First-principles data

DFT-PBE run on NbSiC₂ (space group R3m), -1.5% [11̄00] uniaxial strain finished: average DOS within approximately ±0.2 eV of the Fermi level = 0.461 states/eV per atom, mean Fermi velocity ⟨v_F⟩ = 3.454 10⁵ m/s
DFT-PBE run on lead calcium iron oxide (Pb₂CaFeO₄) (space group Pmmm) finished: average DOS within approximately ±0.2 eV of the Fermi level = 0.246 states/eV per atom, spin polarization near the Fermi level = -49.83 %, maximum local spin moment = 3.104 Bohr magnetons
DFT (LDA) run on rocksalt carborundum finished: average DOS within approximately ±0.2 eV of the Fermi level = 0.131 states/eV per atom
DFT (r2SCAN) run on gamma′-tetracobalt nitride, using the Mn₄N cell parameters finished: average DOS within approximately ±0.2 eV of the Fermi level = 1.218 states/eV per atom, spin polarization near the Fermi level = -90.05 %, C11 = 106.1 GPa, C12 = 31.44 GPa, C44 = -28.66 GPa, maximum local spin moment = 2.118 Bohr magnetons [observed: Co4N (Pm-3m): ordered moment = 1.43 μB (film, for Co, 300 K, XMCD)]
PW91 run on full-Heusler MnNi₂Ge finished: average DOS within approximately ±0.2 eV of the Fermi level = 0.670 states/eV per atom, mean Fermi velocity ⟨v_F⟩ = 4.056 10⁵ m/s, spin polarization near the Fermi level = -26.40 %, maximum local spin moment = 3.268 Bohr magnetons
DFT-PBE run on hafnium niobium nitride (HfNbN₂) (space group P3̄m1), using the HfZrN₂ cell parameters (remark: doubtful) finished: average DOS within approximately ±0.2 eV of the Fermi level = 0.218 states/eV per atom
rSCAN run on B2 FeTi (remark: doubtful) finished: average DOS within approximately ±0.2 eV of the Fermi level = 0.203 states/eV per atom
DFT-PBE run on tungsten vanadium nitride (WVN₂) (space group P6₃/mmc), +2.4% [112̄0] uniaxial strain finished: average DOS within approximately ±0.2 eV of the Fermi level = 0.288 states/eV per atom, ΔE vs. the undeformed cell = 9.313 meV atom⁻¹, applied uniaxial stress (σ > 0 for tension) = 13.20 GPa
DFT-PBE run on intermetallic Fe₅Pt₃ (space group Cmmm) finished: average DOS within approximately ±0.2 eV of the Fermi level = 0.902 states/eV per atom, spin polarization near the Fermi level = -54.34 %, maximum local spin moment = 2.825 Bohr magnetons
DFT (LDA) run on intermetallic CuIn₄ (space group Ccce) finished: average DOS within approximately ±0.2 eV of the Fermi level = 0.389 states/eV per atom
DFT (LDA) run on Ni3Al5 (space group P4/mmm), -1% biaxial strain in the (001) plane (remark: doubtful: the k-mesh, or the interpolation on it, may be too coarse) finished: average DOS within approximately ±0.2 eV of the Fermi level = 0.290 states/eV per atom
rSCAN run on rocksalt titanium monocarbide (space group Fm3̄m), at 5 GPa finished: average DOS within approximately ±0.2 eV of the Fermi level = 0.129 states/eV per atom
WC run on zincblende tantalum monocarbide, +2.25% shear, axes [001] and [110] finished: average DOS within approximately ±0.2 eV of the Fermi level = 0.363 states/eV per atom, mean Fermi velocity ⟨v_F⟩ = 6.890 10⁵ m/s
DFT-PBE run on B82 Ni₂In, at 2.5 GPa (remark: doubtful) finished: average DOS within approximately ±0.2 eV of the Fermi level = 0.643 states/eV per atom
DFT (LDA) run on intermetallic SrMg (space group Pm3̄m), at 2 GPa finished: average DOS within approximately ±0.2 eV of the Fermi level = 0.706 states/eV per atom, mean Fermi velocity ⟨v_F⟩ = 5.041 10⁵ m/s
vdW-DF-cx run on WMoP₂Br₂ (space group P6̄m2), at 1 GPa finished: average DOS within approximately ±0.2 eV of the Fermi level = 0.920 states/eV per atom